{"compound": "monoclinic C2H10MgN8O4", "space_group": "P21/c, #14", "method": "r2SCAN+rVV10", "cell volume per atom [Å3/atom]": 8.8, "observed": "volume = 9.19 Å³/atom (173 K, diffraction)"}
{"compound": "orthorhombic Ba2MgIn", "space_group": "Cmcm, #63", "method": "DFT (r2SCAN)", "cell volume per atom [Å3/atom]": 38.7}
{"compound": "orthorhombic SrAuSn", "space_group": "Pnma, #62", "method": "DFT (r2SCAN)", "cell volume per atom [Å3/atom]": 26.5, "observed": "volume = 25.91 Å³/atom (diffraction)"}
{"compound": "orthorhombic HfGe", "space_group": "Cmcm, #63", "method": "DFT (r2SCAN)", "cell volume per atom [Å3/atom]": 18.1}
{"compound": "tetragonal Y2NiIn8", "space_group": "P4/mmm, #123", "method": "DFT (r2SCAN)", "cell volume per atom [Å3/atom]": 23.0}
{"compound": "CaFe5P3", "space_group": "Cmcm", "method": "DFT (r2SCAN)", "cell volume per atom [Å3/atom]": 13.9}
{"compound": "rhombohedral SrCa2Pd6Pt3", "space_group": "R-3m, #166", "method": "DFT (r2SCAN)", "cell volume per atom [Å3/atom]": 18.6}
{"compound": "cubic Sc2PdPt", "space_group": "Fm-3m, #225", "method": "DFT (r2SCAN)", "cell volume per atom [Å3/atom]": 17.7}
{"compound": "trigonal MgPtAsO6", "space_group": "P-31c, #163", "method": "DFT (r2SCAN)", "cell volume per atom [Å3/atom]": 10.5}
{"compound": "cubic Pd12AuB4", "space_group": "Im-3, #204", "method": "DFT (r2SCAN)", "cell volume per atom [Å3/atom]": 13.9}
{"compound": "TiIn", "space_group": "P4/mmm", "method": "DFT (r2SCAN)", "cell volume per atom [Å3/atom]": 19.4}
{"compound": "orthorhombic CoTaTe4", "space_group": "Pmn21, #31", "method": "r2SCAN+rVV10", "cell volume per atom [Å3/atom]": 25.5}
{"compound": "Y2ZrIn3", "space_group": "P4/mmm", "method": "DFT (r2SCAN)", "cell volume per atom [Å3/atom]": 24.6}
{"compound": "hexagonal Li2B10H10", "space_group": "P6422, #181", "method": "DFT (r2SCAN)", "cell volume per atom [Å3/atom]": 9.5, "observed": "volume = 9.55 Å³/atom (7 K, diffraction)"}
{"compound": "Na4LiV3O8", "space_group": "C2/m", "method": "r2SCAN+U", "cell volume per atom [Å3/atom]": 10.1}
{"compound": "hexagonal Hf4ZnGaN2", "space_group": "P-6m2, #187", "method": "DFT (r2SCAN)", "cell volume per atom [Å3/atom]": 15.4}
{"compound": "V3MnRu4", "space_group": "Pmmm", "method": "DFT (r2SCAN)", "cell volume per atom [Å3/atom]": 13.4}
{"compound": "hexagonal LaZnGe", "space_group": "P63/mmc, #194", "method": "DFT (r2SCAN)", "cell volume per atom [Å3/atom]": 23.2}
{"compound": "orthorhombic Hf2Co3Ni4", "space_group": "Fmmm, #69", "method": "DFT (r2SCAN)", "cell volume per atom [Å3/atom]": 12.6}
{"compound": "monoclinic C6H8FeN8O2S2", "space_group": "C2/c, #15", "method": "r2SCAN+rVV10", "cell volume per atom [Å3/atom]": 11.1, "observed": "volume = 11.49 Å³/atom (120 K, diffraction)"}
{"compound": "monoclinic Ag2ZrSeS2", "space_group": "C2/m, #12", "method": "DFT (r2SCAN)", "cell volume per atom [Å3/atom]": 22.9}
{"compound": "orthorhombic Cu8As2P", "space_group": "Immm, #71", "method": "DFT (r2SCAN)", "cell volume per atom [Å3/atom]": 13.2}
{"compound": "tetragonal Fe2Pt9Ga", "space_group": "P4/mmm, #123", "method": "DFT (r2SCAN)", "cell volume per atom [Å3/atom]": 14.8}
{"compound": "orthorhombic CsDyMnS3", "space_group": "Cmcm, #63", "method": "r2SCAN+rVV10", "cell volume per atom [Å3/atom]": 27.1}
{"compound": "trigonal KEu2Br6", "space_group": "P-31m, #162", "method": "r2SCAN+rVV10", "cell volume per atom [Å3/atom]": 37.0}
{"compound": "tetragonal YCu2Au4", "space_group": "I4/mmm, #139", "method": "DFT (r2SCAN)", "cell volume per atom [Å3/atom]": 17.6}
{"compound": "Co3Si4", "space_group": "Pnma", "method": "DFT (r2SCAN)", "cell volume per atom [Å3/atom]": 11.9}
{"compound": "YTaS4", "space_group": "C2/c", "method": "r2SCAN+rVV10", "cell volume per atom [Å3/atom]": 23.9}
{"compound": "orthorhombic BaSnF6", "space_group": "Cmme, #67", "method": "DFT (r2SCAN)", "cell volume per atom [Å3/atom]": 14.7}
{"compound": "La2CuGa7", "space_group": "P-4m2", "method": "DFT (r2SCAN)", "cell volume per atom [Å3/atom]": 19.7}
{"compound": "GdIrBN", "space_group": "P4/nmm", "method": "DFT (r2SCAN)", "cell volume per atom [Å3/atom]": 13.2}
{"compound": "triclinic C8H14N4O4", "space_group": "P-1, #2", "method": "r2SCAN+rVV10", "cell volume per atom [Å3/atom]": 8.7}